Calculated properties

At the PET-OMAD-S (machine-learned potential) level, cubic ordered PdAl₀.₅In₁.₅ (space group Pn3̄m) shows a formation energy of -0.40 eV atom⁻¹. According to HSE12s, tetragonal rubidium thallium bromide (Rb₄TlBr₅) (space group I4) has a theoretical energy band gap of 4.64 eV. According to DFT-PBEsol, rhombohedral ordered In₀.₇₅Ga₀.₁₂₅Al₀.₁₂₅P (space group R3m) has an incompressibility of 70 GPa. At the PET-OMat-S (machine-learned potential) level, tetragonal ordered Ta₂.₅Nb₀.₅C₂ (space group P4/m) shows a Hill shear modulus of 109.7 GPa, a Young's modulus (Voigt–Reuss–Hill average) of 289.3 GPa, a maximum phonon frequency at Γ (simulation cell) of 538.1 cm-1, a formation energy referenced to the P4/mbm phases of Nb₃C₂ and Ta₃C₂ of 1.378 meV per atom, a polycrystalline Poisson's ratio ν (Hill average) of 0.319 and an isotropic aggregate V_P of 5.394 km/s. According to DFT (r2SCAN), orthorhombic niobium molybdenum oxide (Nb₂MoO₈) (space group Cmm2) has a hole effective mass m_h* harmonically averaged over directions of 2.255 m₀. At the r2SCAN+rVV10 level, HfTi3Rh4As4 (space group P-43m) shows a formation energy of -1.02 eV atom⁻¹. According to DFT (LDA), Y2SiS (space group P4/mmm) has an incompressibility of 91 GPa. At the DFT (LDA) level, trigonal molybdenum nitride (Mo₂N) (space group P3̄1m) (remark: doubtful) shows an average DOS within approximately ±0.2 eV of the Fermi level of 0.601 states/eV per atom. At the DFT-PBEsol level, monoclinic HfSn₂SiO₈ (space group C2/m) shows a polycrystalline transverse sound velocity of 3.871 km/s and an elastic Debye temperature θ_D of 577.1 K. At the hybrid DFT (HSE06) level, orthorhombic SO₂ (space group Fdd2) shows a cell volume per atom of 24.1 Å^3/atom. As measured, SO2 (Aea2) has a volume of 18.45 Å³/atom (143 K, diffraction). At the hybrid DFT (HSE06) level, Ti₃C₂Ge MAX phase (-1.6% biaxial strain in the (0001) plane) shows an average DOS within approximately ±0.4 eV of the Fermi level of 0.255 states/eV per atom. According to DFT-PBEsol, rhombohedral nickel zinc silicide (Ni₃Zn₃Si) (space group R3̄m) (on the lattice of Ni3Zn3Ga) has a theoretical energy band gap of 0.00 eV. According to DFT-PBEsol, tetragonal Lu-Ti-Al compound LuTiAl₆ (space group P4/mmm) has an electron-phonon resistivity at 300 K of 11.0 uOhm cm. According to DFT-PBEsol, trigonal calcium indium iron fluoride (CaInFeF₆) (space group P312) has a hole effective mass m_h* harmonically averaged over directions of 1.376 m₀, a Hill shear modulus of 10.14 GPa, a Young's modulus (Voigt–Reuss–Hill average) of 27.20 GPa, a C11 of 64.84 GPa, a C12 of 43.64 GPa and a C13 of 18.13 GPa. At the PBEsol+SOC level, IrRh2Pt (space group I-4m2) shows an average DOS within approximately ±0.2 eV of the Fermi level of 1.310 states/eV per atom. At the PET-OMat-S (machine-learned potential) level, cubic Hf-Ti-Mo-Cu compound HfTiMoCu (space group F4̄3m) shows a frequency of the lowest Γ-point optical mode (negative values denote imaginary frequencies) of 162.5 cm-1. At the GFN1-xTB (tight binding) level, triclinic HgCu₂BrCl₂I (space group P1) shows a cell volume per atom of 28.3 Å^3/atom. At the DFT-PBEsol level, hexagonal silver copper aluminum oxide (AgCuAl₂O₄) (space group P6̄m2) (-3.6% biaxial strain in the (0001) plane, other dimensions held) shows an E(ε) − E(0) of 36.87 meV per atom and an average of the two in-plane principal stresses (tension taken as positive) of -16.64 GPa. According to DFT-PBEsol, Zr6Ga2FeN3 (space group C2/m) has a theoretical energy band gap of 0.00 eV. At the DFT-PBEsol level, tetragonal gold indium aluminum telluride (AuIn₄AlTe₈) (space group P4̄2m) (remark: doubtful) shows a hole effective mass m_h* harmonically averaged over directions of 0.157 m₀. At the DFT-PBEsol level, monoclinic magnesium vanadium oxide (Mg₅VO₆) (space group C2/m) shows a formation energy of -2.56 eV atom⁻¹. According to MACE-MPA-0 (machine-learned potential), In3GaAsSb3 (space group R3m) has a C44 of 17.13 GPa, a polycrystalline Poisson's ratio ν (Hill average) of 0.309, a H_V (empirical estimate) of 2.953 GPa, an isotropic aggregate V_P of 3.627 km/s, a polycrystalline transverse sound velocity of 1.906 km/s and an elastic Debye temperature θ_D of 197.9 K. According to DFT-PBEsol, monoclinic ZnBa₂O₂Br₂ (space group C2/m) has an elastic Debye temperature θ_D of 212.3 K. At the DFT-PBEsol level, monoclinic lutetium niobium oxide (LuNbO₄) (space group P2/c) shows a frequency of the lowest Γ-point optical mode (negative values denote imaginary frequencies) of 109.3 cm-1, an isotropic average of the lattice thermal conductivity tensor at room temperature of 5.426 W/(m K) and an isotropic average of the lattice thermal conductivity tensor at room temperature in the absence of isotopic disorder of 5.428 W/(m K).